the Cr-Fe-Al compound CrFe<sub>5</sub>Al<sub>2</sub> (I4/mmm, tetragonal) (-1.2% uniaxial strain along [001]) was studied in PBEsol, where its magnetic moment per atom equals 0.51 Bohr magnetons per atom.
Within OFR2, G-phase Al<sub>12</sub>Mn (at 5 GPa) is found to have a near-Fermi-level density of states (DOS, window half-width ≈ 0.4 eV) of 0.270 states/eV per atom.
antiferrodistortive strontium titanium trioxide (at 3 GPa) was studied in r2SCAN, where its volume equals 11.8 Å³/atom. In experiments on SrTiO3 (I4/mcm) at ambient pressure, the volume is 11.84 Å³/atom (diffraction).
Within SOGGA, Pt<sub>4</sub>GeSe<sub>5</sub> (R-3m, rhombohedral) (remark: doubtful: it includes the strain energy of another functional's geometry) is found to have a formation enthalpy of -0.07 eV per atom.
Within PBEsol+DMFT, Sn<sub>2</sub>TiS<sub>3</sub>Se<sub>3</sub> (R3, rhombohedral) is found to have a maximum PM-phase persistent d-shell moment of 0.013 μB and a largest instantaneous d-electron local moment of 1.424 μB.
Within rSCAN, Pt<sub>5</sub>SSe<sub>4</sub>Te<sub>5</sub> (P3m1, trigonal) (-0.5% biaxial strain in the (0001) plane) is found to have a near-Fermi-level density of states (DOS, window half-width ≈ 0.4 eV) of 0.347 states/eV per atom.
Within PBEsol, the Zr-Ta-Nb compound ZrTaNb (P3m1, trigonal) is found to have a bulk modulus B of 152 GPa.
Within r2SCAN+rVV10, Pd2AuTe6 (P-31m) (-1.2% biaxial strain in the (0001) plane) is found to have a volume of 24.6 Å³/atom.
Within r2SCAN, In2GaAlN4 (Imm2) (-1% biaxial strain in the (001) plane) is found to have a computed band-gap energy of 0.74 eV.
Within HSE06, Be<sub>4</sub>Hg<sub>2</sub>Se<sub>3</sub>Te<sub>3</sub> (P3m1, trigonal) is found to have a formation enthalpy of -0.44 eV per atom.
LiMnZrS4 (Imma) was studied in r2SCAN, where its formation enthalpy equals -1.43 eV per atom.
vacancy-ordered double perovskite rubidium chloroplatinate (-0.5% biaxial strain in the (001) plane) was studied in vdW-DF2, where its total energy per atom referenced to zero strain equals 0.130 meV atom⁻¹ and its average in-plane normal stress (+ tensile, − compressive) equals -0.153 GPa.
CsZn4As3 (P4/mmm) was studied in PBEsol, where its formation enthalpy equals -0.26 eV per atom.
the Mn-Pd-Al compound MnPd<sub>2</sub>Al<sub>4</sub> (R-3m, rhombohedral) was studied in PET-OMat-S (machine-learned potential), where its volume equals 15.2 Å³/atom.
Within N12, MnNi6Hg (P4/mmm) is found to have a magnetic moment per atom of 0.67 Bohr magnetons per atom.
Within HSE06+D3, SiH<sub>4</sub> (silicon tetrahydride) (I-43m, cubic) (remark: doubtful: two programs disagree under rev-vdW-DF2) is found to have a volume of 14.2 Å³/atom.
Mg<sub>3</sub>TeSe<sub>2</sub> (Immm, orthorhombic) (+1% biaxial strain in the (010) plane) was studied in RS-DDH, where its computed band-gap energy equals 1.58 eV.
the Sr-Pd-Cu compound SrPdCu<sub>4</sub> (P-6m2, hexagonal) (+1.5% biaxial strain in the (0001) plane, other dimensions held) was studied in r2SCAN (remark: doubtful: the k-mesh, or the interpolation on it, may be too coarse), where its near-Fermi-level density of states (DOS, window half-width ≈ 0.2 eV) equals 0.290 states/eV per atom.
Within SevenNet-l3i5 (machine-learned potential), Mg2GaAl3O8 (R3m) is found to have a formation enthalpy of -2.75 eV per atom.
Within SG4, the Au-Cu compound AuCu (Pm-3m, cubic) is found to have a near-Fermi-level density of states (DOS, window half-width ≈ 0.2 eV) of 0.301 states/eV per atom and an average electron speed at the Fermi level of 10.89 10⁵ m/s.
SmFe2C2 (I4/mmm) was studied in WC, where its magnetic moment per atom equals 1.07 Bohr magnetons per atom.
Within HSE12s, half-Heusler ErNiSb (F-43m) (+2% biaxial strain in the (110) plane) is found to have a near-Fermi-level density of states (DOS, window half-width ≈ 0.2 eV) of 0.036 states/eV per atom, a spin polarization near the Fermi level of 18.75 % and a largest atomic spin magnetic moment of 3.038 μB.
Eu2CN2O2 (P-3m1) was studied in PBEsol+SOC, where its magnetic moment per atom equals 1.70 Bohr magnetons per atom.
Within PET-OMat-S (machine-learned potential), the La-Lu-Cu-Ni compound LaLuCu<sub>2</sub>Ni<sub>2</sub> (P-3m1, trigonal) (remark: without LO-TO splitting) is found to have a top zone-centre optical mode of 221 cm-1.
NpPd<sub>2</sub>Si<sub>2</sub> (neptunium palladium silicide) (I4/mmm, tetragonal) was studied in PBEsol (remark: not the ground state), where its volume equals 16.5 Å³/atom.
SrB<sub>2</sub>O<sub>3</sub>F<sub>2</sub> (P31m, trigonal) was studied in HSE06, where its elastic stiffness c33 equals 117.0 GPa, its elastic stiffness c44 equals 41.52 GPa, its Hill-averaged Poisson ratio equals 0.201, its polycrystalline longitudinal elastic wave velocity v<sub>l</sub> equals 6.506 km s⁻¹, its transverse wave speed c<sub>T</sub> in a polycrystalline solid equals 3.978 km s⁻¹ and its elastic-constant Debye temperature T<sub>D</sub> equals 606.4 K.
the Zr-Ta-Nb compound ZrTaNb<sub>6</sub> (Amm2, orthorhombic) (+1.2% shear strain between [001] and [010]) was studied in r2SCAN, where its computed band-gap energy equals 0.00 eV.
RaSr<sub>2</sub>PdO<sub>5</sub> (radium strontium palladium oxide) (Immm, orthorhombic) (-1.6% uniaxial strain along [010]) was studied in v2-sregTM, where its near-Fermi-level density of states (DOS, window half-width ≈ 0.2 eV) equals 0.260 states/eV per atom.
TlHBr<sub>2</sub> (I4/mcm, tetragonal) was studied in TASK, where its directionally averaged hole effective mass (harmonic mean) equals 0.734 m_e.
the Mg-Hf-Pb compound Mg<sub>2</sub>HfPb (P4/mmm, tetragonal) (+2.25% shear strain between [100] and [001]) was studied in r2SCAN, where its near-Fermi-level density of states (DOS, window half-width ≈ 0.2 eV) equals 0.410 states/eV per atom, its average electron speed at the Fermi level equals 6.416 10⁵ m/s, its total energy per atom referenced to zero strain equals 1.753 meV atom⁻¹ and its τ<sub>shear</sub> equals 1.125 GPa.
VOF2 (Imm2) (spins up-down-up-down) was studied in B3LYP, where its largest atomic spin magnetic moment equals 1.064 μB and its total energy difference ΔE relative to the FM-initialised state equals -0.259 meV per V atom.
Cs2PtAs2 (Cmcm) was studied in r2SCAN, where its elastic-constant Debye temperature T<sub>D</sub> equals 124.2 K.